When BiPb (110) (space group P4/mmm) (7.5 Å film) is calculated with DFT (PBEsol) (remark: doubtful: the k-mesh, or the interpolation on it, may be too coarse), the average DOS within approximately ±0.2 eV of the Fermi level is 0.556 states/eV per atom.
We ran MACE-MPA-0 (machine-learned potential) on Zn₃CdS₃Se (space group R3m) and found that its B0 is 61 GPa.
We ran DFT (PBEsol) on a neutral vacancy on the Au sublattice (8-fold site) in Au₅Sr (space group P6/mmm) (36-atom cell) and found that its average outward movement of the atoms coordinating the defect site is -0.069 Å and its maximum displacement of a host atom from its unrelaxed position is 0.086 Å.
When Mo₂WNb₂ (0001) (space group R3̄m) (4.6 Å film) is calculated with DFT (PBEsol), the computed VBM–CBM gap is 0.00 eV.
When Zn₄Se₃S (space group P4̄3m) is calculated with PBE+U (remark: doubtful: it includes the strain energy of another functional's geometry), the ΔE_mix vs. F4̄3m ZnSe and F4̄3m ZnS is 6.893 meV atom⁻¹.
When MgSiO3 (R-3) is measured, the volume is 8.75 Å³/atom (diffraction). We ran SevenNet-0 (machine-learned potential) on ilmenite-type magnesium metasilicate and found that its volume per atom is 9.1 A^3/atom.
In the lab, SiC (F-43m) shows a shear modulus of 168 GPa (β, ZnS type), a Young's modulus of 480 GPa (β (3C), single crystal, whiskers, along whisker axis), a Poisson's ratio of 0.19 (β), a longitudinal speed of sound of 11.2 km/s (cubic) and a Debye temperature of 1200 K (3C, quoted as acoustic-phonon Debye temperature, approximate). In the lab, SiC (phase not stated) shows a transverse speed of sound of 7485 m/s (ceramic). We ran DFT (PBEsol) on 3C-silicon carbide (space group F4̄3m) and found that its Voigt–Reuss–Hill shear modulus is 185.5 GPa, its aggregate Young's modulus Y (VRH) is 435.5 GPa, its Poisson's ratio from the Hill-averaged bulk and shear moduli is 0.174, its polycrystalline P-wave velocity is 12.11 km/s, its aggregate shear-wave velocity VS is 7.609 km/s and its ΘD (elastic) is 1143 K.
We ran PET-OMAD-S (machine-learned potential) on InAlPAs (space group Pm) and found that its ΔE_mix vs. Pm In₂PAs and Pm Al₂PAs is 11.50 meV atom⁻¹.